| Formula | Symmetry | Case | Functional | Remark | Result | lab value |
|---|---|---|---|---|---|---|
| zinc-blende CdS | - | - | LDA | doubtful | ε∞ (isotropic average) 6.990 | electronic permittivity = 5.27 (zincblende) |
| CuAu-ordered AlGaN2 | P-4m2, No. 115 | - | PET-MAD-S 1.6+D3(BJ) (machine-learned potential) | - | lowest optical-branch frequency at the BZ center (negative for an imaginary mode) 263.9 cm⁻¹ | - |
| CSi9 | Cm, No. 8 | uniaxial strain ∥ [001]: -1.2% | GFN1-xTB (tight binding) | - | cell volume per atom 19.2 A^3/atom | - |
| CsCl-type RuSi | Pm-3m | -1.5% biaxial strain in the (110) plane | r2SCAN | - | lowest optical-branch frequency at the BZ center (negative for an imaginary mode) 211.3 cm⁻¹ | - |
| ErAs (erbium arsenide) | F-43m, No. 216 | - | PBE | - | net magnetization 1.50 μB/atom | - |
| WAsBi | Pmn21 | - | r2SCAN | - | near-Fermi-level density of states (DOS, window half-width ≈ 0.2 eV) 0.493 states/eV per atom | - |
| Sn2SrCaNb4O12 | I4/mmm, No. 139 | - | LDA | - | near-Fermi-level density of states (DOS, window half-width ≈ 0.4 eV) 0.299 states/eV per atom | - |
| PtCdSeTe | P4/mmm, No. 123 | - | PBEsol | - | bulk modulus B0 98 GPa | - |
| L12 Fe3Ga | Pm-3m | -0.8% uniaxial strain along [001] | LDA | - | cell volume per atom 11.3 A^3/atom | unstrained Fe3Ga (Pm-3m): volume = 12.45 Å³/atom (diffraction) |
| Ta3Nb intermetallic | Cmmm, No. 65 | - | PET-MAD-S 1.6 (machine-learned potential) | - | cell volume per atom 18.2 A^3/atom | - |
| NaInO2 (sodium indium oxide) | R-3m, No. 166 | cell parameters taken from AgInO2 | r²SCAN+D3(BJ) | - | calculated E_gap 1.44 eV | unstrained NaInO2 (R-3m): band gap = 3.9 eV (powder) |
| Ca2ZnGe3H2 | Pm | +1.6% biaxial strain in the (100) plane | PBE | - | near-Fermi-level density of states (DOS, window half-width ≈ 0.2 eV) 0.038 states/eV per atom; E_strained − E_unstrained 3.608 meV/atom; mean in-plane stress (negative in compression) 2.167 GPa | - |
| Ga3AlIn2N6 (gallium aluminum indium nitride) | P31m, No. 157 | - | r2SCAN | - | formation energy from the elements -0.59 eV per atom | - |
| ZrMn6Sn6 | P6/mmm | - | PBE | - | net magnetization 1.00 μB/atom | - |
| Li2Cr3VO8 (lithium chromium vanadium oxide) | C2/m, No. 12 | - | PBE+U | - | formation energy from the elements -2.39 eV per atom | - |
| In2Al2N3Sb | P3m1, No. 156 | under 0.5 GPa pressure | r²SCAN+D3(BJ) | - | near-Fermi-level density of states (DOS, window half-width ≈ 0.2 eV) 0.123 states/eV per atom | - |